Calculated properties

crystal & symmetry & functional & remark & mean atomic volume [Å3/atom] & experiment \\
\hline
VFeBi & F-43m & SevenNet-l3i5 (machine-learned potential) & - & 17.3 & - \\
Rh2SiGe & Pmc21 & r2SCAN & - & 14.3 & - \\
Li4SeS3 & P3m1 & PET-OMat-S (machine-learned potential) & - & 17.1 & - \\
VSiC$_{2}$ & R3m, No. 160 & PBEsol & - & 10.8 & - \\
rutile VO$_{2}$ & - & PBEsol & doubtful & 9.5 & volume 9.77 Å³/atom (diffraction) \\
MgCuO3 & R-3 & r2SCAN & - & 9.7 & - \\
Zn$_{4}$SeS$_{3}$ & P$\bar{4}$3m, No. 215 & PBE & - & 21.0 & - \\
TaNbAs$_{4}$ & Cm, No. 8 & r2SCAN & - & 18.1 & - \\
AsSb$_{3}$Se$_{6}$ & Cm, No. 8 & PBE+D3(BJ) & - & 25.2 & - \\
SnSi2CGe2 & Imm2 & PBEsol & - & 19.1 & - \\
AlBNAs & Cm & PET-MAD-S 1.6 (machine-learned potential) & - & 16.2 & - \\
Ni$_{2}$Al$_{5}$ & C2/m, No. 12 & EAM (force field) & doubtful: it relaxed to a cell whose proportions differ from the given one's by over 8% & 13.6 & - \\
As2Se3 & R-3m & PBE+D3(BJ) & - & 22.3 & As2Se3 (P21/c): volume 25.93 Å³/atom (diffraction) \\
B11 TiAg & P4/nmm & MACE-MPA-0 (machine-learned potential) & - & 17.6 & TiAg (P4/mmm): volume 17.17 Å³/atom (diffraction) \\
phenacite-type Ge$_{3}$N$_{4}$ & - & PBE & - & 12.9 & - \\
WMoGeSi$_{3}$ & Amm2, No. 38 & r2SCAN & - & 13.8 & - \\
Ga2Al4P2Sb3As & P1 & r2SCAN & - & 24.9 & - \\
MoSeS & Pm & LDA & - & 18.4 & - \\
α-LiGaO$_{2}$ & - & PBEsol & - & 8.9 & LiGaO2 (Pna21): volume 10.75 Å³/atom (diffraction) \\
Mg3Zn2HgO6 & C2 & PET-OMAD-S+D3(BJ) (machine-learned potential) & - & 12.4 & - \\
InGa$_{2}$Al$_{2}$P$_{5}$ & Cm, No. 8 & PBE & - & 21.8 & - \\
Ba$_{2}$TiSnO$_{6}$ & Fm$\bar{3}$m, No. 225 & SevenNet-l3i5 (machine-learned potential) & - & 13.9 & - \\
TiNbMoSi$_{6}$ & P2, No. 3 & PBEsol & - & 13.8 & - \\
Cu$_{2}$Ag$_{2}$SO & Cmm2, No. 35 & BLYP & - & 20.6 & - \\